{"compound": "Rb3CsS2", "space_group": "P-4m2", "method": "LDA", "calculated band gap [eV]": 1.76}
{"compound": "AgCuAl2", "space_group": "Pmm2", "system": "on the lattice of AgCuZn2", "method": "r2SCAN", "density of states within about 0.2 eV of the Fermi level [states/eV per atom]": 0.183, "mean Fermi velocity [10⁵ m/s]": 7.992, "Drude plasma energy (mean over directions) [eV]": 5.462, "resistivity times mean free path, ρλ (mean over directions) [10⁻¹⁶ Ω m²]": 17.09}
{"compound": "SnPb3Se2Te2", "space_group": "R3m", "method": "HSE06", "remark": "doubtful: it includes the strain energy of another functional's geometry", "energy of formation [eV/atom]": -0.48}
{"compound": "Sc3In2P4N", "space_group": "Cm", "method": "HSE12s", "calculated band gap [eV]": 0.00}
{"compound": "Li2O", "space_group": "Pnma", "method": "PBEsol", "volume [Å³/atom]": 7.6, "measured": "Li2O (Fm-3m): volume = 8.26 Å³/atom (diffraction)"}
{"compound": "AlB3N4", "space_group": "P-43m", "method": "PBEsol", "calculated band gap [eV]": 3.43}
{"compound": "NiCoZrSi2", "space_group": "I-4m2", "method": "r2SCAN", "remark": "without LO-TO splitting", "top optical phonon [cm-1]": 496}
{"compound": "Zn5SSe3Te", "space_group": "R3m", "method": "HSE06", "calculated band gap [eV]": 1.35}
{"compound": "cubic ZrO2", "method": "vdW-DF3-opt2", "volume [Å³/atom]": 11.0, "measured": "volume = 11.34 Å³/atom (diffraction)"}
{"compound": "GeSe2", "space_group": "P6_3mc", "system": "-4.5% biaxial strain parallel to (0001)", "method": "rVV10", "remark": "without LO-TO splitting", "top optical phonon [cm-1]": 244}
{"compound": "W3Ti", "space_group": "Cmcm", "method": "PBEsol", "electron-phonon coupling constant λ": 0.436, "electrons' mean free path at 300 K [nm]": 8.650}
{"compound": "Cu5ZnAl2", "space_group": "Cmmm", "method": "PBEsol", "remark": "without LO-TO splitting", "top optical phonon [cm-1]": 312}
{"compound": "AuSn", "space_group": "P21/m", "method": "r2SCAN", "calculated band gap [eV]": 0.00, "measured": "AuSn (B8_1, P63/mmc): band gap = 0 eV (a metal, no gap)"}
{"compound": "Ta2Li2SeS3", "space_group": "P3m1", "method": "HSE06", "calculated smallest direct gap [eV]": 1.738}
{"compound": "La2PdZnO6", "space_group": "R-3", "method": "PBEsol+SOC", "mean electron mass [m_e]": 1.83}
{"compound": "SnSi2", "space_group": "P3m1", "system": "+3.6% biaxial strain parallel to (0001)", "method": "SevenNet-0 (machine-learned potential)", "volume [Å³/atom]": 25.9}
{"compound": "MgSnZn2O4", "space_group": "Pmm2", "method": "rVV10", "lattice constant a [Å]": 3.438, "lattice constant b [Å]": 7.206, "lattice constant c [Å]": 4.635, "density [g/cm³]": 4.885, "mean distance to the nearest neighbour [Å]": 2.028}
{"compound": "GeSiC2", "space_group": "R3m", "system": "+1.2% [1-100]/[0001] shear strain", "method": "GFN1-xTB (tight binding)", "energy relative to the unstrained cell [meV/atom]": 0.477, "shear stress [GPa]": 1.039}
{"compound": "rock salt BaSe", "method": "r2SCAN", "longitudinal speed of sound in a polycrystal [km/s]": 3.767, "transverse speed of sound in a polycrystal [km/s]": 2.164, "elastic Debye temperature [K]": 215.4}
{"compound": "ScCaSb", "space_group": "P4/nmm", "method": "HSE06", "density of states within about 0.2 eV of the Fermi level [states/eV per atom]": 0.291, "shear modulus (Hill average) [GPa]": 36.68, "Young's modulus (Hill average) [GPa]": 89.20, "elastic constant C11 [GPa]": 93.51, "elastic constant C12 [GPa]": 38.51, "elastic constant C13 [GPa]": 25.63}
{"compound": "Sc2InN3", "space_group": "I-4m2", "method": "PET-OMat-S (machine-learned potential)", "volume [Å³/atom]": 15.1}
{"compound": "Pt2PdSrO6", "space_group": "Cmmm", "system": "+1.5% biaxial strain parallel to (100)", "method": "r2SCAN", "lowest optical phonon at the zone centre (negative if imaginary) [cm⁻¹]": 109.0}
{"compound": "AuTa4", "space_group": "I4/m", "method": "HSE06", "elastic constant C33 [GPa]": 264.6, "elastic constant C44 [GPa]": 71.77, "Poisson's ratio (Hill average)": 0.364, "longitudinal speed of sound in a polycrystal [km/s]": 4.084, "transverse speed of sound in a polycrystal [km/s]": 1.887, "elastic Debye temperature [K]": 242.0}
{"compound": "Rh5Pt", "space_group": "P4/mmm", "method": "r2SCAN", "density [g/cm³]": 14.05, "mean distance to the nearest neighbour [Å]": 2.677, "lattice constant a [Å]": 2.701, "lattice constant c [Å]": 11.49, "mean distance from the Rh site to its 12 nearest neighbours [Å]": 2.697}